Computed values

We ran HSE06 hybrid DFT on MgTlO$_6$Cl in P312 and found that its volume is 10.7 Å³ per atom.

When δ-titanium nitride (+2% biaxial strain in the (111) plane) is calculated with HSE06 hybrid DFT, the volume is 9.6 Å³ per atom. In experiments on unstrained TiN (Fm-3m), the volume is 9.51 Å³/atom (diffraction).

We ran GGA-PBEsol on NaLuSe$_2$ in R$\bar{3}$m and found that its volume is 24.0 Å³ per atom.

We ran SCAN on SrCuBi in P6$_3$/mmc and found that its volume is 27.3 Å³ per atom.

When In$_2$Al$_3$Sb$_5$ in R3m is calculated with GGA-PBEsol, the volume is 31.2 Å³ per atom.

We ran r²SCAN-L on ZnPbSn$_2$S$_2$Se$_2$ in P2/m and found that its volume is 25.1 Å³ per atom.

We ran HISS on Nb2CrMn in Fm-3m and found that its volume is 14.3 Å³ per atom.

When Cd$_5$HgS$_4$Se$_2$ in P$\bar{3}$m1 is calculated with r²SCAN+SOC, the volume is 21.3 Å³ per atom.